MgZn3S4 (space group Pm), +2.4% uniaxial strain along [010]; GGA-PBEsol; lattice parameter a 6.246 Å; lattice parameter b 3.925 Å; lattice constant c 6.595 Å; mass density 3.581 g/cm3; nearest-neighbor distance averaged over all atoms 2.335 Å; minimum first-shell coordination distance d_min of S 2.305 Å
Sb2Se3 (space group Pnma, no. 62), +2% uniaxial strain along [010]; PBE+D3(BJ); lattice parameter a 11.61 Å; lattice parameter b 4.067 Å; lattice constant c 11.24 Å; mass density 6.014 g/cm3; nearest-neighbor distance averaged over all atoms 2.695 Å; minimum first-shell coordination distance d_min of Se 2.639 Å [observed: Sb2Se3 (Pnma): a = 11.68 Å (300 K, on the paper's own axes); unstrained Sb2Se3 (orthorhombic, Pnma): density = 5.81 g/cm³ (298 K)]
In4SSeTe4 (space group C2/m, no. 12), at 4 GPa; PBE+D3(BJ); lattice parameter a 18.03 Å; lattice parameter b 4.065 Å; lattice constant c 7.026 Å; mass density 7.028 g/cm3; nearest-neighbor distance averaged over all atoms 2.834 Å; average nearest-neighbor distance at the 6-coordinate In site 2.852 Å
rhombohedral GeSe (space group R3m), -1% biaxial strain in the (0001) plane; GGA-PBEsol; lattice parameter a 3.880 Å; lattice constant c 9.912 Å; mass density 5.844 g/cm3; nearest-neighbor distance averaged over all atoms 2.656 Å; minimum first-shell coordination distance d_min of Ge 2.656 Å; maximum first-shell bond length around germanium 2.923 Å [observed: unstrained GeSe (Pnma): density = 5.6 g/cm³; unstrained GeSe (R3m): c = 10.01 Å (powder XRD)]
Na6ZnSn2 intermetallic (space group C2/m, no. 12), -0.8% biaxial strain in the (010) plane; r²SCAN; lattice parameter a 9.921 Å; lattice parameter b 5.459 Å; lattice constant c 9.211 Å; mass density 2.963 g/cm3; nearest-neighbor distance averaged over all atoms 2.961 Å; minimum first-shell coordination distance d_min of Zn 2.558 Å [observed: Na6ZnSn2 (C2/m): a = 10.077, b = 5.473, c = 9.316 Å (single crystal, 293 K, single-crystal X-ray diffraction, on the paper's own axes)]
SrAl2PbO6 (strontium aluminum lead oxide) (space group P4/mmm, no. 123); GGA-PBEsol; lattice parameter a 3.781 Å; lattice constant c 7.505 Å; mass density 6.883 g/cm3; nearest-neighbor distance averaged over all atoms 2.036 Å; minimum first-shell coordination distance d_min of Pb 2.621 Å; maximum first-shell bond length around lead 2.674 Å
C49 ZrSi2; r²SCAN; lattice parameter a 3.688 Å; lattice parameter b 14.86 Å; lattice constant c 3.667 Å; mass density 4.870 g/cm3; nearest-neighbor distance averaged over all atoms 2.571 Å; shortest interatomic distance involving Zr 2.723 Å [observed: a = 3.706, b = 14.735, c = 3.672 Å (diffraction, on the paper's own axes), density = 4.88 g/cm³ (orthorhombic, theoretical density)]
SrTaNb2C6 (strontium tantalum niobium carbide) (space group Cm, no. 8); GGA-PBE; lattice parameter a 6.915 Å; lattice parameter b 11.53 Å; lattice constant c 3.357 Å; mass density 6.881 g/cm3; nearest-neighbor distance averaged over all atoms 1.731 Å; β (conventional cell) 108.3 degrees
AgCd intermetallic (space group Pm-3m, no. 221); GGA-PBE; lattice parameter a 3.380 Å; mass density 9.471 g/cm3; nearest-neighbor distance averaged over all atoms 2.927 Å [observed: a = 3.33 Å (β', CsCl type, 298 K)]
B2 AlRu (space group Pm-3m, no. 221); GGA-PBEsol; lattice parameter a 2.976 Å; mass density 8.064 g/cm3; nearest-neighbor distance averaged over all atoms 2.578 Å; minimum first-shell coordination distance d_min of Ru 2.578 Å; maximum first-shell bond length around ruthenium 2.578 Å [observed: a = 2.992 Å (diffraction), density = 7.95 g/cm³ (B2)]
Mn2TeO6 (space group P4_2/mnm, no. 136), -1% uniaxial strain along [110]; GGA-PBEsol; lattice parameter a 4.539 Å; lattice constant c 9.116 Å; mass density 5.897 g/cm3; nearest-neighbor distance averaged over all atoms 1.925 Å; minimum first-shell coordination distance d_min of Mn 1.902 Å; maximum first-shell bond length around manganese 1.948 Å [observed: unstrained Mn2TeO6 (trirutile, P42/mnm): a = 4.608, c = 9.114 Å (powder, X-ray diffraction), density = 5.72 g/cm³ (powder, X-ray density)]
AgFeZn2F7 (silver iron zinc fluoride) (space group Imma, no. 74); PBE+U; lattice parameter a 7.133 Å; lattice parameter b 7.518 Å; lattice constant c 10.76 Å
Ba2Ti2Co2As4O (space group I4/mmm), -1.2% biaxial strain in the (001) plane; GGA-PBE; lattice parameter a 3.990 Å; lattice constant c 27.41 Å; mass density 6.120 g/cm3; nearest-neighbor distance averaged over all atoms 2.497 Å; minimum first-shell coordination distance d_min of Ti 1.995 Å; maximum first-shell bond length around titanium 1.995 Å
ordered GaP0.5As0.5 (space group R3m, no. 160), R3m order with 25% unlike pairs; GGA-PBE; lattice parameter a 3.992 Å; lattice constant c 38.78 Å; mass density 4.567 g/cm3; nearest-neighbor distance averaged over all atoms 2.416 Å
TaNi3 (space group Pmmn), -2.4% uniaxial strain along [010]; GGA-PBE; lattice parameter a 4.271 Å; lattice parameter b 4.992 Å; lattice constant c 4.590 Å; mass density 12.12 g/cm3; nearest-neighbor distance averaged over all atoms 2.498 Å; minimum first-shell coordination distance d_min of Ni 2.495 Å [observed: TaNi3 (Pmmn): a = 4.24, b = 5.1, c = 4.52 Å (diffraction, on the paper's own axes)]
ordered GeS0.2Te0.8 (space group Cm, no. 8), +1.2% biaxial strain in the (001) plane; r²SCAN; lattice parameter a 7.835 Å; lattice parameter b 4.170 Å; lattice constant c 16.64 Å; mass density 5.561 g/cm3; nearest-neighbor distance averaged over all atoms 2.693 Å; minimum first-shell coordination distance d_min of Te 2.782 Å